First-principles data

When monoclinic Au6 Sb3 Se1 Te2 in No. 8 is calculated with N12, the density of states within about 0.4 eV of the Fermi energy is 0.423 states/eV per atom.
As measured, In (I4/mmm) has a plasma energy of 10.9 eV (unrestricted Drude plus two-Lorentz fit). When In in Cmcm is calculated with DFT-LDA, the density of states within about 0.4 eV of the Fermi energy is 0.449 states/eV per atom, the intraband plasma frequency ω$_p$ (isotropic average) is 10.42 eV and the direction-averaged ρλ is 7.048 10⁻¹⁶ Ω m².
When monoclinic Au3 F7 Si1 in No. 8 (using the Ag$_3$SiF$_7$ cell parameters) is calculated with DFT-LDA, the density of states within about 0.4 eV of the Fermi energy is 0.249 states/eV per atom.
When TaTiN2 in P-62m is calculated with r²SCAN, the density of states within about 0.4 eV of the Fermi energy is 0.589 states/eV per atom.
We ran GGA-PBEsol on rhombohedral Cr4 Se5 Te3 in No. 146 and found that its density of states within about 0.4 eV of the Fermi energy is 0.528 states/eV per atom, its spin polarisation of the electronic states near the Fermi level is -10.19 %, its G$_{VRH}$ is 51.53 GPa, its polycrystalline Young's modulus (Hill) is 128.1 GPa, its maximum phonon frequency at Γ (simulation cell) is 263.3 1/cm and its largest single-site spin moment (m$_{max}$) is 2.520 Bohr magnetons.
When monoclinic B1 C3 Nb3 Ta1 in No. 8 is calculated with GGA-PBEsol, the density of states within about 0.4 eV of the Fermi energy is 0.352 states/eV per atom, the G$_{VRH}$ is 149.3 GPa, the polycrystalline Young's modulus (Hill) is 383.3 GPa, the maximum phonon frequency at Γ (simulation cell) is 649.0 1/cm, the Voigt-Reuss-Hill Poisson ratio ν$_{VRH}$ is 0.283 and the polycrystalline longitudinal sound velocity is 7.120 km/s.
We ran r2SCAN-L on ZnPdPtSi2 in C2 and found that its density of states within about 0.4 eV of the Fermi energy is 0.305 states/eV per atom and its ZnPt$_2$Si$_2$–ZnPd$_2$Si$_2$ mixing energy (C2/m endmembers as reference) is -5.772 meV atom⁻¹.
When rhombohedral Al2 B4 Hf3 in No. 155 is calculated with GGA-PBEsol, the density of states within about 0.4 eV of the Fermi energy is 0.134 states/eV per atom, the G$_{VRH}$ is 131.2 GPa, the polycrystalline Young's modulus (Hill) is 317.5 GPa, the maximum phonon frequency at Γ (simulation cell) is 759.7 1/cm, the Voigt-Reuss-Hill Poisson ratio ν$_{VRH}$ is 0.210 and the polycrystalline longitudinal sound velocity is 6.116 km/s.
We ran GGA-PBEsol on Ba3SrAu4Sn2 in C2 and found that its density of states within about 0.4 eV of the Fermi energy is 0.418 states/eV per atom, its G$_{VRH}$ is 20.54 GPa, its polycrystalline Young's modulus (Hill) is 54.16 GPa, its maximum phonon frequency at Γ (simulation cell) is 120.8 1/cm, its Ba$_2$Au$_2$Sn–Sr$_2$Au$_2$Sn mixing energy (Immm endmembers as reference) is 5.021 meV atom⁻¹ and its Voigt-Reuss-Hill Poisson ratio ν$_{VRH}$ is 0.318.
We ran HSE on tetragonal Ag2 Cu1 Sc2 in No. 139 and found that its density of states within about 0.4 eV of the Fermi energy is 0.527 states/eV per atom and its maximum phonon frequency at Γ (simulation cell) is 231.2 1/cm.
We ran vdW-DF-cx on tetragonal Fe5 Pd1 Pt2 in No. 139 and found that its density of states within about 0.4 eV of the Fermi energy is 0.957 states/eV per atom, its spin polarisation of the electronic states near the Fermi level is -54.99 % and its largest single-site spin moment (m$_{max}$) is 2.792 Bohr magnetons.
We ran AM05 on monoclinic Al1 Ga1 Se4 Y6 in No. 12 and found that its density of states within about 0.4 eV of the Fermi energy is 0.289 states/eV per atom.
We ran HSEsol+SOC on tetragonal Ba1 Ni4 Si4 Sr3 in No. 107 (at 1 gigapascals) and found that its density of states within about 0.4 eV of the Fermi energy is 0.495 states/eV per atom.
When TaCu3 in P4/mmm (on the lattice of FeCu3) is calculated with PBEsol+SOC, the density of states within about 0.4 eV of the Fermi energy is 1.247 states/eV per atom.
When monoclinic Bi1 In3 Pt1 in No. 8 is calculated with DFT-LDA, the density of states within about 0.4 eV of the Fermi energy is 0.421 states/eV per atom.
We ran MS-PBEl on monoclinic C1 Ti2 Zr1 in No. 12 and found that its density of states within about 0.4 eV of the Fermi energy is 0.893 states/eV per atom.